First-principles data

GGA-PBEsol run on Be2Hg5Te7 (R3m, No. 160) finished: volume per atom = 30.9 A^3/atom
r²SCAN run on Cs2NiPdCoS4 (C2/m, No. 12) finished: enthalpy of formation = -0.89 eV/atom
HSE run on HfAgCu (P4/nmm, No. 129) finished: computed band gap = 0.00 eV
GGA-PBEsol run on ScAl2GaN4 (Pmm2, No. 25), on the lattice of YAl2GaN4 finished: lowest zone-centre optic mode frequency (negative when imaginary) = 157.7 cm-1, average electronic part of the relative permittivity = 5.798, n∞ (orientational average) = 2.408
EAM (force field) run on AgCu2 (I4/mmm, No. 139) (remark: doubtful: it relaxed to a cell whose proportions differ from the given one's by over 8%) finished: volume per atom = 14.0 A^3/atom
HSE run on Sc2AlIn3Se6 (Cm, No. 8) finished: enthalpy of formation = -1.11 eV/atom
HSE run on GaAuBi2 (R3m, No. 160), at 3 GPa finished: computed band gap = 0.00 eV
r²SCAN run on RbSbO2 (C2/c, No. 15) finished: a = 8.001 Å, unit cell dimension b = 9.020 Å, c = 5.596 Å, mass density = 4.709 g/cc, ⟨dNN⟩ = 2.184 Å, lattice angle β of the conventional cell = 123.3 deg
r²SCAN run on MgCd2S3 (I-4m2), +1% uniaxial strain along [001] finished: lowest zone-centre optic mode frequency (negative when imaginary) = 51.81 cm-1, average lattice thermal conductivity at 300 K = 9.907 W m⁻¹ K⁻¹, lattice thermal conductivity κ⊥ (normal to c) at 300 K = 10.88 W m⁻¹ K⁻¹, mean κ_lat of the monoisotopic crystal at T = 300 K = 10.21 W m⁻¹ K⁻¹
GGA-PBEsol run on SrHfP2O8 (C2/m, No. 12) finished: compression modulus = 65 GPa
DD-r²SCANH run on Ca2ZnTe2S (Immm) finished: computed lowest direct band-gap energy E_dir = 2.709 eV
GGA-PBEsol run on In4Ga2As3Sb3 (P3m1, No. 156), +0.5% uniaxial strain along [1-100] (remark: without LO-TO splitting) finished: top zone-centre optical mode = 241 cm-1
r²SCAN run on MgSnP2O8 (C2/m, No. 12), -0.5% biaxial strain in the (100) plane finished: total (electronic + ionic) dielectric constant = 7.7
r²SCAN+D3(BJ) run on N2O (Pnma, No. 62) (remark: without LO-TO splitting) finished: top zone-centre optical mode = 2336 cm-1
BEEF-vdW run on Ti3SSe3Te2 (P3m1, No. 156) finished: electronic density of states near the Fermi level (within about 0.2 eV) = 0.422 states/eV per atom
GGA-PBEsol run on CdLa3Y2 (P4/mmm, No. 123) finished: mass density = 6.174 g/cc, ⟨dNN⟩ = 3.439 Å, a = 3.675 Å, c = 14.07 Å, average of the 12 shortest interatomic distances from the Cd site = 3.444 Å
r²SCAN run on PtNiSi (P3m1, No. 156), +3.6% uniaxial strain along [1-100] finished: electron-phonon coupling constant λ = 0.262, 300 K electron mean free path = 11.36 nm
rev-vdW-DF2 run on CdZnTe2 (Pmc21), +3% shear strain between [100] and [001] finished: computed band gap = 0.72 eV
GGA-PBEsol run on ScRhZnAu (Pmmm, No. 47) finished: volume per atom = 15.6 A^3/atom
r²SCAN run on Rb2BaThSe4 (P2/m, No. 10) finished: mass density = 4.949 g/cc, ⟨dNN⟩ = 3.117 Å, a = 8.007 Å, unit cell dimension b = 4.521 Å, c = 8.351 Å, lattice angle β of the conventional cell = 108.1 deg
GGA-PBEsol run on ScZr2Al (I-4m2, No. 119) finished: lowest zone-centre optic mode frequency (negative when imaginary) = 121.4 cm-1, phonon contribution to the basal-plane electrical resistivity at 300 K = 59.69 μΩ-cm, c-axis electron-phonon resistivity at 300 K = 65.22 μΩ-cm, electron-phonon coupling constant λ = 0.369, 300 K electron mean free path = 3.973 nm
PET-MAD-S 1.6 (machine-learned potential) run on Fr2WOCl5 (I4mm), +1% biaxial strain in the (001) plane (remark: without LO-TO splitting) finished: top zone-centre optical mode = 968 cm-1
HSE run on C15 NbCr2 (Fd-3m, No. 227), +1.5% biaxial strain in the (001) plane finished: computed band gap = 0.00 eV
LDA run on B20 PdGa finished: enthalpy of formation = -0.73 eV/atom; vs experiment: formation enthalpy -143 kJ/mol (give or take 0.024, by high-temperature direct synthesis calorimetry)
GGA-PBEsol run on Lu2Ge2O7 (C2/m, No. 12) finished: compression modulus = 137 GPa
ωB97X run on WSnO4 (P213) finished: computed band gap = 9.53 eV; vs experiment: optical gap 2.91 eV (β, powder, microcubes)
MGGAC run on ordered PtI1.25Br0.75 (P1, No. 1) finished: electron band mass = 1.01 m_0
GGA-PBEsol run on hcp Hf (P63/mmc), +0.5% biaxial strain in the (10-10) plane finished: volume per atom = 21.7 A^3/atom; vs experiment: unstrained Hf (P63/mmc): volume 22.35 Å³/atom (diffraction)
GGA-PBEsol run on AlGeP (P3m1, No. 156) finished: lowest zone-centre optic mode frequency (negative when imaginary) = 68.28 cm-1, average lattice thermal conductivity at 300 K = 36.29 W m⁻¹ K⁻¹, lattice thermal conductivity κ⊥ (normal to c) at 300 K = 41.61 W m⁻¹ K⁻¹, c-axis component of the lattice thermal conductivity tensor at 300 K = 25.64 W m⁻¹ K⁻¹, mean κ_lat of the monoisotopic crystal at T = 300 K = 38.71 W m⁻¹ K⁻¹
HSE run on BaAuSi (P6_3/mmc, No. 194) finished: computed band gap = 0.00 eV
GGA-PBEsol run on infinite-layer LaNiO2, -2.4% biaxial strain in the (001) plane (remark: without LO-TO splitting) finished: top zone-centre optical mode = 638 cm-1
rVV10 run on Ga2SnGeSe2 (R3m) finished: volume per atom = 27.6 A^3/atom